First-principles data

## orthorhombic IrSi
OFR2 results
volume per atom: 14.1 A^3/atom
measured: volume 13.99 Å³/atom (diffraction)

## Hg5Zn2Se7 [No. 119]
PET-OMat-S (machine-learned potential) results
E_form: -0.33 eV atom⁻¹

## TaCo2Al [No. 225], biaxially strained by -2.25% in the (001) plane, cell otherwise fixed
DFT (r2SCAN) results
mean nearest-neighbour (NN) spacing: 2.526 angstrom
shortest Ta–X distance (X in the first shell): 2.526 angstrom
distance from tantalum to the furthest atom in its first coordination sphere: 2.526 angstrom

## RbYIn2F6 [No. 146], at 6 GPa
hybrid DFT (HSE06) results
volume per atom: 17.8 A^3/atom

## Li4SrAs2 [R-3m]
hybrid DFT (HSE06) results
calculated lowest direct band-gap energy E_dir: 2.141 eV

## In4BiSb2Se [No. 121], +2% (100) biaxial strain
DFT-PBEsol results
density of states N(E) averaged over approximately E_F ± 0.2 eV: 0.267 states/eV per atom
elastic strain energy: 3.326 meV per atom
mean biaxial stress (tension positive): 0.746 GPa

## Cd4Zn2Se5Te [No. 156], at 0.5 GPa
GW (G₀W₀@r²SCAN) results
calculated energy band gap: 0.92 eV

## VFe3 [No. 221]
PBEsol+DMFT results
largest long-lived d-shell local moment in the paramagnetic state: 0.962 μ_B
largest unscreened (instantaneous) d-shell local moment: 2.038 μ_B
mass enhancement factor: 2.369

## TaNbCo3Ag [No. 160]
DFT (r2SCAN) results
crystallographic density D_x: 11.33 g/cm^3
mean nearest-neighbour (NN) spacing: 2.526 angstrom
lattice parameter a: 4.857 angstrom
length of lattice vector c: 12.02 angstrom
average distance from the Ag site to its 6 nearest neighbors: 2.445 angstrom

## CdHg3Te2Se2 [No. 5]
Stillinger-Weber (force field) results
G_Hill: 18.10 GPa
modulus of elasticity (Hill average): 48.09 GPa
highest phonon frequency at q = 0 for the cell used in the calculation: 226.9 cm⁻¹
mixing energy relative to CdHg3Se4 and CdHg3Te4 in the I-42m structure: 5.941 meV per atom
Poisson's ratio (Voigt–Reuss–Hill average): 0.329
speed of sound (longitudinal, polycrystalline): 3.054 km/s

## TaMo4 [No. 87], biaxially strained by +3.6% in the (001) plane, cell otherwise fixed
EAM (force field) results
remark: without LO-TO splitting
maximum zone-center phonon frequency (no LO-TO splitting): 212 cm⁻¹

## hexagonal diamond Sn [P63/mmc]
vdW-DF2 results
remark: without LO-TO splitting
maximum zone-center phonon frequency (no LO-TO splitting): 162 cm⁻¹
measured: Sn (beta-Sn, body-centred tetragonal, I41/amd): highest zone-centre phonon 125.1 cm⁻¹ (300 K, Raman scattering)

## α-BiB3O6 [No. 5]
PET-OMAD-S (machine-learned potential) results
G_Hill: 27.72 GPa
modulus of elasticity (Hill average): 70.36 GPa
Poisson's ratio (Voigt–Reuss–Hill average): 0.269
speed of sound (longitudinal, polycrystalline): 4.271 km/s
polycrystalline shear wave velocity: 2.401 km/s
elastic-constant Debye temperature T_D: 350.8 K

## ZnS [No. 186]
PET-OMAD-S (machine-learned potential) results
volume per atom: 19.2 A^3/atom
measured: volume 19.78 Å³/atom (16-layer polytype, diffraction)

## ZrNbV2N4 [No. 25]
hybrid DFT (HSE06) results
calculated energy band gap: 0.00 eV

## CdZn4SeTe4 [R3m]
DFT (r2SCAN) results
remark: doubtful
lattice thermal conductivity κ_L along c at room temperature: 3.560 W/m·K